At the HSE06 level, a Fe atom occupying a Ru lattice site (next to 2 Al, 2 Rh, 4 Ru and 6 Ti) in orthorhombic Ti2Ru3RhAl2 in #25 (1/12 substitution) shows a density of states within about 0.4 eV of the Fermi energy of 0.251 states/eV per atom.
According to HSE06, the orthorhombic TeO2(100) surface in #46 (slab thickness = 10.4 Å) (remark: doubtful: the cells may differ in a second way, such as a distortion that only some of them made, so their differences needn't come from the stated change) has a theoretical minimum direct band gap of 3.749 eV. Experiment gives bulk TeO2 (alpha-TeO2 (paratellurite), P41212) a smallest direct gap of 3.79 eV (powder, diffuse reflectance spectroscopy).
At the MN15-L level, a N atom occupying a C lattice site (site 5 of 5) in rhombohedral WTi2Si2C5 in #160 (x_N = 20%) shows a density of states within about 0.4 eV of the Fermi energy of 0.237 states/eV per atom.
At the PBEsol level, the (11-20) surface of Li2PbF6 in P-31m (7.6 Å film) shows a surface energy of 0.8 J/m².
At the r2SCAN level, the rhombohedral Fe6Ga(0001) surface in #166 (slab thickness = 17.1 Å) shows a vacuum work function of 3.8 eV.
At the r2SCAN level, the orthorhombic FeCoNi3(001) surface in #63 (slab thickness = 5.2 Å) shows a vacuum work function of 4.7 eV.
According to r2SCAN, the cubic EuHg(110) surface in #221 (slab thickness = 5.4 Å) has a total magnetic moment per atom of 3.7 μ_B/atom.
According to PBEsol+DMFT, a neutral Mn vacancy in TiMnTe4 in P-3m1 (24-atom cell) has a largest persistent d-electron local moment in the paramagnet of 2.850 μB and a maximum short-time (τ = 0) d-shell moment of 3.134 μB.
At the HSE06+D3(BJ) level, Cl substituting for Se in Zr3Se2Te4 in P-3m1 (1 in 8) shows a substitution energy of -0.1 eV.
According to LDA, a Se atom occupying a P lattice site (next to 1 B) in monoclinic GaBPSb in #8 (1/6 substitution) (remark: doubtful: it includes the strain energy of another functional's geometry) has a substitution energy of 1.0 eV.
At the HSEsol level, the hexagonal Zr6Ga2Al(10-10) surface in #189 (slab thickness = 19.5 Å) shows a density of states within about 0.2 eV of the Fermi energy of 0.932 states/eV per atom.
At the vdW-DF level, Ga4Al3P7 in I-4m2 (remark: doubtful: it includes the strain energy of another functional's geometry) shows a formation enthalpy of -0.6 eV atom⁻¹.
According to rev-vdW-DF2, a neutral Se-on-Te antisite (site 1 of 3) in W3MoSe2Te6 in P-6m2 (36-atom cell, from the pure elements) (remark: doubtful: it includes the strain energy of another functional's geometry) has a defect formation enthalpy ΔHf of -0.9 eV.
At the vdW-DF3-opt2 level, a Se atom occupying a Te lattice site (next to 1 Cu and 2 Pd) in monoclinic PdCuTe4 in #10 (1/32 substitution) (remark: doubtful: it includes the strain energy of another functional's geometry) shows a substitution energy of 0.2 eV.
According to PET-OMat-S (machine-learned potential), cubic Ba2Sr6Au in #225 has a bulk modulus B of 12 GPa.
At the HSEsol level, the orthorhombic CaRhBi(110) surface in #62 (slab thickness = 7.9 Å) shows a vacuum work function of 3.6 eV.
At the r2SCAN level, the (11-20) surface of Ti2RhC in R-3m (8.9 Å film) shows a mean nearest-neighbour (NN) spacing of 2.193 Å, a film thickness (nucleus to nucleus) of 7.512 Å and a closest atom–atom distance of 2.043 Å.
According to PET-MAD-S 1.6+D3(BJ) (machine-learned potential), Cu3AgCd2Ge2Te8 in C2 has a formation enthalpy of -0.2 eV atom⁻¹.
According to r2SCAN+SOC, the (100) surface of LaGa3Al in I4mm (9.0 Å film) has a density of states within about 0.2 eV of the Fermi energy of 0.314 states/eV per atom.
According to PBEsol, monoclinic SnGeSi4N8 in #6 has a theoretical electronic band gap of 2.7 eV.
At the N12-SX level, the trigonal KCdSbCl6(11-20) surface in #149 (slab thickness = 6.8 Å) shows an ionization potential of 7.9 eV.
At the HSE06 level, a neutral Hf vacancy in orthorhombic HfTi3Si4 in #26 (cell size N_atoms = 32) shows a density of states within about 0.4 eV of the Fermi energy of 0.358 states/eV per atom.
According to optB86b-vdW, a neutral Al-on-Cu antisite in IrCuAl2 in Cmme (32-atom cell, from the pure elements) (remark: doubtful: it includes the strain energy of another functional's geometry) has a defect formation enthalpy ΔHf of 1.4 eV.
At the r2SCAN+rVV10 level, an As atom occupying a Se lattice site (next to 1 Mn and 2 Pt) in a sheet of MnPt2Se6 (1/18 substitution) shows a vacuum work function of 5.5 eV.